Computed values

(100) Sr3SnSeS3 surface in Pm-3m | r²SCAN | surface energy σ: 0.3 J/m2
BaNiO2 in Cmcm, carriers: electrons | HSE06 | smallest HSE06 direct gap between the first and second conduction bands near the band edge (up to 5 eV): 0.26 eV
(100) terbium phosphide surface in Fm-3m, sites: 1 | RPA, on RPBE's structures | RPA adsorption energy of H: 0.66 eV | adsorption energy of CO in the random phase approximation: -0.36 eV | RPA adsorption energy of H relative to that of CO: 1.01 eV
Zn2Sb(BO3)3 in P-3c1 | r²SCAN+rVV10 | total magnetic moment per atom: 0.0 Bohr magnetons per atom
Mo2SiB2 in I-4m2 | r²SCAN | heat of formation: -0.4 eV atom⁻¹
(001) ZrNbGa4 surface in Cmcm, sites: 2 | the study of adsorption in the RPA (on RPBE's orbitals and structures) | RPA energy of atop CO relative to its most stable non-atop site: -0.56 eV
Zn2Be4SeS5 in P1 | r²SCAN+rVV10 | D_calc: 3.44 g/cm³ | formation energy with respect to competing phases: 37 meV/atom | cohesive energy (E_coh): 4.17 eV atom⁻¹
Nb3Ir2SnO in Fd-3m | r²SCAN | shear modulus G: 87 GPa | E: 232 GPa
(10-11) NaSnP surface in R3m | r²SCAN+rVV10 (remark: may be polar) | surface energy σ: 0.7 J/m2
RbCuBeTe2 in Cmme | r²SCAN+rVV10 | heat of formation: -0.6 eV atom⁻¹
CaSi2O5 in P2_1/c, atoms: as cut | G₀W₀@r²SCAN | calculated fundamental band gap from G₀W₀: 8.35 eV
(100) Sr2Cu2Ga surface in Immm | r²SCAN | surface energy σ: 0.6 J/m2
W13Mo3S31 in R3m | r²SCAN+rVV10 | mean atomic volume: 18 A^3/atom
Ta10PdAu9N8 in Pmm2 | r²SCAN | D_calc: 16.57 g/cm³ | formation energy with respect to competing phases: 50 meV/atom | cohesive energy (E_coh): 6.19 eV atom⁻¹ | D(E_F): 0.14 per eV per atom
Nb11W2InSe2 in P4/mmm | r²SCAN | heat of formation: -0.2 eV atom⁻¹
MgZn3Ga2Sb2N8 in P1 | HSE06 | calculated min. direct gap: 1.99 eV
(001) MnPt4 surface in P2/m | RPBE | RPBE adsorption energy of H: -0.22 eV
La3Bi2Ga3O12 in I4_1/acd | r²SCAN | ε_∞ (r2SCAN): 4.73
(110) CsMoTcO7 surface in Pmn2_1 | r²SCAN+U+rVV10 | surface energy σ: 0.4 J/m2
Al3TaN4 in P6_3mc | r²SCAN | total magnetic moment per atom: 0.0 Bohr magnetons per atom
ScNiB2 in Cmcm, interstitial H (H_i) | r²SCAN | binding energy E_b of one inserted H atom: -0.42 eV | ΔV on adding one H atom: 1.6 Å³ | change in total magnetic moment of the cell on adding one H atom: 0.00 Bohr magnetons
Pd8Au7In3 in Cmmm, (100) surface | r²SCAN+rVV10 | WF: 5.3 eV
K7Na8MoC16 in Pm | r²SCAN | heat of formation: 0.2 eV atom⁻¹
BeHfO3 in Pnma | r²SCAN | shear modulus G: 120 GPa | E: 301 GPa
Ba2GaNbO6 in P6_3/mmc | r²SCAN | mean atomic volume: 14 A^3/atom
Cu2ZrSe3 in C2/m | r²SCAN | mean atomic volume: 21 A^3/atom
Al2Si34C35O in Pmm2 | r²SCAN | compression modulus: 223 GPa
Li2SrO2 in P-3m1 | r²SCAN | shear modulus G: 54 GPa | E: 133 GPa
Al3VO6 in R-3 | r²SCAN | calculated energy band gap: 0.4 eV
weberite-type La3TaO7 | HSE06 (on a learned potential's structures, which DFT didn't relax again where its forces were small, with any size correction from that potential's own relaxations, and in HSE06's lattice) (remark: here with no correction for the supercell's size) | HSE06 hybrid-functional diffusion barrier of oxygen vacancies along the easiest route: 0.85 eV
zinc hydroxyfluoride in Cmc2_1 | r²SCAN | mean atomic volume: 10 A^3/atom; vs lab value: Zn(OH)F (Pnma): volume = 9.38 Å³/atom (diffraction)
(100) La3Pd3O11 surface in Pn-3 | r²SCAN | surface energy σ: 1.3 J/m2